Simulation summary

Within LDA, MnRuNiGa (F-43m, no. 216) is found to have a cell volume per atom of 12.1 Å³ per atom. Zr4Zn2S (C2/m, no. 12) was studied in PBEsol, where its cell volume per atom equals 18.8 Å³ per atom. ordered Cu2MgSi0.5Ge0.5S4 (Amm2, no. 38) was studied in HSE06, where its cell volume per atom equals 19.1 Å³ per atom. Within PBEsol, CsMnBiCl6 (P312, no. 149) is found to have a cell volume per atom of 34.0 Å³ per atom. Within PBEsol, Ti2TaBi (P4/mmm, no. 123) is found to have a cell volume per atom of 18.4 Å³ per atom. Within SevenNet-0 (machine-learned potential), FeRuCo8Cu6 (Fmmm, no. 69) is found to have a cell volume per atom of 11.6 Å³ per atom. Within HSE06, SrPo (strontium polonide) (Fm-3m, no. 225) is found to have a cell volume per atom of 40.1 Å³ per atom. In the lab, it shows a volume of 39.23 Å³/atom (diffraction). Within PBEsol, YLuSc2In2O (Cmcm, no. 63) (remark: doubtful: it relaxed to a cell whose proportions differ from the given one's by over 8%) is found to have a cell volume per atom of 21.3 Å³ per atom. Within r²SCAN+D3(BJ), SeO2 (selenium(IV) oxide) (Pmc21, no. 26) is found to have a cell volume per atom of 14.0 Å³ per atom. When SeO2 (P42/mbc) is measured, the volume is 14.65 Å³/atom (173 K, diffraction). Within PBEsol, L12 Ni3Ge (Pm-3m, no. 221) is found to have a cell volume per atom of 10.9 Å³ per atom. Within r²SCAN, ScPd6Bi (P4/mmm, no. 123) is found to have a cell volume per atom of 16.5 Å³ per atom. FeIr8 (I4/mmm) was studied in r²SCAN, where its cell volume per atom equals 14.0 Å³ per atom. TaAg3 (P4/mmm, no. 123) was studied in PBEsol, where its cell volume per atom equals 17.1 Å³ per atom. Within SevenNet-0 (machine-learned potential), BaNiSnGe2 (I4mm, no. 107) is found to have a cell volume per atom of 22.5 Å³ per atom. Mo3PtSeS3Te4 (R3m, no. 160) was studied in PBEsol, where its cell volume per atom equals 21.9 Å³ per atom. Within PET-OMat-S (machine-learned potential), Nb2CuC (P63/mmc) is found to have a cell volume per atom of 14.2 Å³ per atom. Within r²SCAN, Y2Se2Te (Immm, no. 71) is found to have a cell volume per atom of 32.2 Å³ per atom. Within PBEsol, MoBiO4 (Pnc2, no. 30) is found to have a cell volume per atom of 13.0 Å³ per atom. ZnVO3 (P-1) was studied in PBEsol, where its cell volume per atom equals 13.7 Å³ per atom. Within r²SCAN+D3(BJ)-ATM, Rh2O3(II)-type gallium(III) oxide is found to have a cell volume per atom of 9.3 Å³ per atom. When Ga2O3 (C2/m) is measured, the volume is 10.44 Å³/atom (273 K, diffraction). Within PET-OMat-S (machine-learned potential), RhAg5Au3 (Imm2, no. 44) is found to have a cell volume per atom of 17.4 Å³ per atom. Pb3Sn2SeTe4 (I4/mmm, no. 139) was studied in PBEsol, where its cell volume per atom equals 31.5 Å³ per atom. Within WC, ordered CaSn0.5Si0.5O3 (C2/m, no. 12) is found to have a cell volume per atom of 10.9 Å³ per atom. MgRuGa2 (P21/c) was studied in PBEsol, where its cell volume per atom equals 16.2 Å³ per atom. V2MnPd8 (C2/m, no. 12) was studied in r²SCAN, where its cell volume per atom equals 14.7 Å³ per atom. Within rVV10, WMo2S5Te (Cm, no. 8) is found to have a cell volume per atom of 20.1 Å³ per atom. Pb2SnSe3 (Cmmm, no. 65) was studied in PBEsol, where its cell volume per atom equals 27.7 Å³ per atom. Within r²SCAN, Ba2AuSe (Pmmn, no. 59) is found to have a cell volume per atom of 37.0 Å³ per atom. Within AM05, sulvanite-type copper vanadium selenide is found to have a cell volume per atom of 21.3 Å³ per atom. LaNi3Si2 (P63/mmc, no. 194) was studied in PBEsol, where its cell volume per atom equals 15.1 Å³ per atom. Zn5HgSe6 (P1, no. 1) was studied in r²SCAN+D3(BJ), where its cell volume per atom equals 21.1 Å³ per atom. Within r²SCAN, WMo4Al (P-1, no. 2) is found to have a cell volume per atom of 15.5 Å³ per atom.